Computed values

crystal & symmetry & case & theory & remark & result & experimental value \\
\hline
Fe6TbGe4 & P-6m2 & - & DFT-PBE & - & mean atomic volume 14 Å³ per atom & - \\
fcc Mo & - & - & DFT-PBEsol & doubtful: it includes the strain energy of another functional's geometry & ΔE vs. BCC 441.9 meV per atom & - \\
YAsSe2Te2 & P-6m2 & on the lattice of YTaSe2Te2 & DFT (LDA) & - & density of electronic states g(E) within roughly 0.2 eV on either side of the Fermi level 0.834 states/eV per atom & - \\
ordered Cd0.5Zn0.5O & P4/mmm & at 6 GPa & revTPSS & - & calculated VBM–CBM gap 0.0 eV & - \\
Cr3O & P-31c & - & DFT-PBEsol & - & calculated VBM–CBM gap 0.0 eV & - \\
Zr2SiGeO8 & Pmmm & -1% biaxial strain in the (010) plane & DFT-PBEsol & - & cell parameter a 2.992 Å; b-axis length 6.533 Å; cell parameter along the c axis 6.572 Å; ρ 5.315 g/cm^3; average nearest-neighbor distance 1.912 Å; shortest bond length from Zr to its first coordination sphere 1.983 Å & - \\
In8P3As5 & P2 & - & LAK & doubtful: it includes the strain energy of another functional's geometry & formation enthalpy -0.4 eV/atom & - \\
Pb2Si6CGe7 & P3m1 & - & MACE-MPA-0 (machine-learned potential) & - & mean atomic volume 22 Å³ per atom & - \\
fcc Lu & - & - & DFT-PBEsol & - & bulk modulus B 47 GPa & Lu (P63/mmc): bulk modulus 48 GPa (293 K, adiabatic) \\
GaInSeTe & P-6m2 & - & DFT (LDA) & - & formation enthalpy -0.4 eV/atom & - \\
InGaAl4As6 & C222 & +2.4% biaxial strain in the (001) plane & DFT-r2SCAN & - & mean atomic volume 24 Å³ per atom & - \\
TaGaCa2N4 & P4mm & on the lattice of Sr2GaTaN4 & DFT-PBEsol & - & calculated lowest direct band-gap energy E_dir 1.278 eV & - \\
shandite SnInCo3S2 & - & - & DFT-PBEsol & - & ρ 7.489 g/cm^3; average nearest-neighbor distance 2.283 Å; cell parameter a 5.216 Å; cell parameter along the c axis 13.40 Å; ⟨d⟩ from the In site to its 6 NNs 2.693 Å & a = 5.311, c = 13.476 Å (shandite-type, hexagonal setting, powder X-ray diffraction) \\
LaMg2 & Immm & - & DFT-r2SCAN & - & calculated VBM–CBM gap 0.0 eV & LaMg2 (C15, Fd-3m): band gap 0 eV (a metal, no gap) \\
SnGe2 & C2/m & +3% biaxial strain in the (001) plane, other dimensions held & GFN1-xTB (tight binding) & - & E(ε) − E(0) 21.97 meV per atom; half-trace of the in-plane stress tensor (compression negative) 4.077 GPa & - \\
Ni5Pt & Pmmm & - & DFT-r2SCAN & doubtful: it includes the strain energy of another functional's geometry & formation enthalpy 0.0 eV/atom & - \\
PbSnCs2Cl6 & P4/mmm & - & MACE-MPA-0 (machine-learned potential) & - & Voigt–Reuss–Hill shear modulus 10.62 GPa; VRH Young's modulus 27.53 GPa; second-order elastic constant C11 48.67 GPa; second-order elastic constant C12 9.16 GPa; second-order elastic constant C13 9.69 GPa; second-order elastic constant C33 47.68 GPa & - \\
TiSc2SrO6 & R32 & - & MACE-MPA-0 (machine-learned potential) & - & mean atomic volume 13 Å³ per atom & - \\
RuZrSr2O6 & P4/mmm & started as P4/mmm & MACE-MPA-0 (machine-learned potential) & - & mean atomic volume 14 Å³ per atom & - \\
cuprite (Cu2O) & - & - & DFT-PBEsol & - & lowest zone-centre optic mode frequency (negative when imaginary) 52.98 cm-1 & - \\
SnTiS4 & - & sheet & DFT (LDA) & - & cell parameter a 3.453 Å; b-axis length 6.160 Å; average nearest-neighbor distance 2.439 Å; thickness between the outermost atoms 2.890 Å & - \\
Cu2In2SnSb & P-4m2 & +1.5% biaxial strain in the (001) plane & DFT-PBEsol & - & cell parameter a 4.568 Å; cell parameter along the c axis 6.253 Å; ρ 7.601 g/cm^3; average nearest-neighbor distance 2.765 Å; shortest bond length from In to its first coordination sphere 2.775 Å; maximum first-shell In–neighbour separation r_max 2.775 Å & - \\
ordered Si0.5Ge0.5 & R-3m & +1% uniaxial strain along [11-20] & DFT-PBEsol & - & lowest zone-centre optic mode frequency (negative when imaginary) 79.63 cm-1 & - \\
hexagonal CdSe & - & +3% uniaxial strain along [0001] & DFT-PBEsol & - & mean ε_trans -0.931 % & - \\